Ba2Lu2O5 [P4/mmm], biaxial ε∥ = +3%, (001) plane | DFT (PBEsol) (remark: without LO-TO splitting) | highest zone-center phonon frequency: 744 cm-1
PbVAsO6 [P312] | PET-OMat-S (machine-learned potential) | volume: 13.3 Å³/atom
V5RhSi2 [P-4m2] | DFT (PBEsol) | lowest optical phonon at the zone centre (negative if imaginary): 179.2 cm⁻¹ | resistivity from phonons at 300 K (in the basal plane): 37.23 μΩ cm | resistivity from phonons at 300 K (along c): 39.29 μΩ cm | electron-phonon coupling constant λ: 0.525 | electrons' mean free path at 300 K: 3.017 nm
Ag5Li [Pmmm] | MACE-MPA-0 (machine-learned potential) | bulk modulus: 68 GPa
Li2InGaO4 [I-4], at 3 GPa | DFT-LDA | volume: 11.2 Å³/atom
IrGe [R-3m] | DFT (PBEsol) | elastic Debye temperature: 191.7 K; vs experimental value: IrGe (Pnma): Debye temperature 160 K (polycrystal, calorimetric, T^3 term of normal-state low-temperature heat capacity)
Cu2CdHfSe2Te2 [Fmm2] | r2SCAN meta-GGA (remark: without LO-TO splitting) | highest zone-center phonon frequency: 228 cm-1
NbPt [Pmma], -0.8% uniaxial strain along [001] | SG4 | theoretical band gap: 0.00 eV; vs experimental value: unstrained NbPt (phase not stated): band gap 0 eV (a metal, no gap)
ScNb2Si [P4/mmm], on the lattice of ScNb2Al | HISS | density of states within about 0.2 eV of the Fermi level: 0.613 states/eV per atom
Cs2PtH2 [I4/mmm] | DFT (PBEsol) | highest zone-centre vibration of the computed cell: 1973 cm⁻¹
Lu3LiAl2 [P4/mmm] | HSE06 hybrid DFT | bulk modulus: 50 GPa
BaCaMg2In2 [P-3m1] | optB86b-vdW | formation energy: -0.36 eV/atom
Ta2MoO8 [Cmm2], lattice fixed to that of V2MoO8 | HSE12 | theoretical smallest direct gap: 3.541 eV
Cs2HgSnS4 [C2] | DFT (PBEsol) | shear modulus (Hill average): 8.54 GPa | Young's modulus (Hill average): 22.84 GPa | Poisson's ratio (Hill average): 0.338 | longitudinal speed of sound in a polycrystal: 2.723 km/s | transverse speed of sound in a polycrystal: 1.347 km/s
CsLi2Sb [R-3m] | MACE-MPA-0+D3(BJ) (machine-learned potential) | volume: 30.6 Å³/atom
Ag2InGaS4 [I-42m] | DFT-LDA | volume: 21.8 Å³/atom
BeZn3SeTe2S [Pmm2] | optB88-vdW | volume: 23.8 Å³/atom
β-V2O5, biaxial ε∥ = -2.4%, (001) plane | DD-r2SCANH | theoretical smallest direct gap: 3.492 eV; vs experimental value: unstrained V2O5 (Pmmn): smallest direct gap 2.3 eV (powder, diffuse reflectance)
InGaB2N4 [Amm2], under uniaxial strain of +3.6% in the [010] direction, other dimensions fixed | r2SCAN+D3(BJ)-ATM | lowest optical phonon at the zone centre (negative if imaginary): -259.7 cm⁻¹ | mean electronic relative permittivity: 6.003 | long-wavelength refractive index (mean over directions): 2.450
Pt [Cmcm] | DFT (PBEsol) | density of states within about 0.2 eV of the Fermi level: 1.780 states/eV per atom | mean Fermi velocity: 3.934 10⁵ m/s | energy relative to the fcc structure: 62.84 meV/atom
ordered Ge0.125Si0.875 [Cmm2] | DFT (PBEsol) (remark: without LO-TO splitting) | highest zone-center phonon frequency: 522 cm-1
LiHfPdIn [F-43m] | DFT (PBEsol) (remark: without LO-TO splitting) | highest zone-center phonon frequency: 385 cm-1
Na4AuHCl2 [P2/m] | HSE06 hybrid DFT (remark: without LO-TO splitting) | highest zone-center phonon frequency: 462 cm-1
W3Ir5 [Amm2] | HSE06 hybrid DFT | lowest optical phonon at the zone centre (negative if imaginary): 103.4 cm⁻¹